C4H8BF4LiO (P21/c): theory against experiment

Volume. Calculations give 8.93 Å³/atom with r²SCAN+rVV10. In the lab it is 9.82 Å³/atom (110 K, diffraction).